Formula  Symmetry  Case  Method  Remark  Result  expt.
monoclinic HfTiV2O8  P2  -  PBE+U  -  largest local magnetic moment (spin contribution) 1.019 μB  -
orthorhombic Hg2GeO4  Fddd  nanosheet, 1 monolayer  PBE+D3(BJ)  -  theoretical energy gap 2.61 eV  -
zinc-blende aluminium arsenide(110) surface  F-43m  6.0 Å thick film  DFT (r2SCAN)  -  average nearest-neighbor distance ⟨dNN⟩ 2.438 Å; film thickness (nucleus to nucleus) 4.439 Å; shortest interatomic distance 2.421 Å  -
GeSi3O8  P2/m  neutral Ge-on-Si antisite (site 2 of 2), 72-atom cell  HSE06@PBE  -  theoretical maximum bandgap in the neighbourhood of the Fermi energy 5.493 eV; theoretical HOMO-LUMO gap 5.493 eV  -
trigonal Sn3SeTe2(11-20) surface  P-3m1  8.9 Å thick film  DFT (PBEsol)  -  electron affinity 3.87 eV  -
KCl (muriate of potash)  -  (110)-oriented film, thickness ~11 Å, Ag replacing the outermost K atoms  PBE0@PBE  -  electron affinity 4.00 eV  -
PbF2 (plumbous fluoride)  -  (001)-oriented film, thickness ~8 Å, Cd replacing the outermost Pb atoms  DFT (PBEsol)  -  VBM depth below vacuum 7.28 eV  -
monoclinic HfZrGe2O8  Cm  -  HSE06@PBE  -  theoretical energy gap 5.41 eV  -
cubic MoO3 (molybdic anhydride)  Pm-3m  -  DFT (PBE)  -  mean atomic volume 14.0 A^3/atom  MoO3 (Pnma): volume 12.69 Å³/atom (diffraction)
monoclinic GaAl2(100) surface  C2/m  14.1 Å thick film  DFT (PBE)  -  electron work function 3.92 eV  -
tetragonal InYAl2N4  P-42m  -  r2SCAN+rVV10  -  theoretical maximum bandgap in the neighbourhood of the Fermi energy 1.665 eV; theoretical HOMO-LUMO gap 1.665 eV  -
monoclinic Ge2BiSbSe5  Cm  -  DFT (PBEsol)  -  average nearest-neighbor distance around Bi (CN = 6) 2.922 Å  -
hexagonal Ba3NBi  P6_3/mmc  -  RPBE  -  theoretical energy gap 0.57 eV  -
orthorhombic AgTlTe  Pnma  neutral Tl vacancy, cell size N_atoms = 24  MS2  -  theoretical maximum bandgap in the neighbourhood of the Fermi energy 0.668 eV; theoretical HOMO-LUMO gap 0.000 eV  -
monoclinic Mg5Cd  C2/m  neutral Cd interstitial, cell size N_atoms = 36  LAK  -  density of states within about 0.4 eV of the Fermi energy 0.323 states/eV per atom  -
monoclinic HfTiGe2Si2(100) surface  C2  4.4 Å thick film  DFT (PBE)  -  electron work function 4.24 eV  -
monoclinic ordered Ge0.125Si0.875  Pm  neutral Si vacancy (site 5 of 7), 32-atom host supercell, Ge-rich regime  SCAN  doubtful: it includes the strain energy of another functional's geometry  defect formation energy 4.43 eV  -
hexagonal LuThAl6(11-20) surface  P-6m2  6.3 Å thick film  DFT (r2SCAN)  -  theoretical energy gap 0.00 eV  -
CdSnO3  C2/m  (001) surface, 14.1 Å film  LAK  -  electron affinity 5.80 eV  -
monoclinic InGa5N6  Pm  neutral N vacancy (site 5 of 6), 24-atom supercell, referenced to the pure elements  DFT (PBE)  -  defect formation energy 1.78 eV  -
tetragonal FeCoNi(110) surface  I4mm  3.5 Å thick film  DFT (PBEsol)  -  net magnetization 1.76 μB/atom  -
monoclinic AgO (argentic oxide)  P2_1/c  (001) face, 10.7 Å thick film  DFT (r2SCAN)  -  electron affinity 5.84 eV  -
NiPt  R-3m  (11-20) surface, 9.4 Å film  DFT-LDA  -  density of states within about 0.2 eV of the Fermi energy 1.688 states/eV per atom; spin polarization near EF -60.54 %; largest local magnetic moment (spin contribution) 0.891 μB  -
wurtzite gallium monoarsenide(11-20) surface  -  8.0 Å thick film  PBE+D4  doubtful: it includes the strain energy of another functional's geometry  E_surf 0.76 J m-2  GaAs (zinc-blende, F-43m): surface energy 0.86 J/m² ((110) face)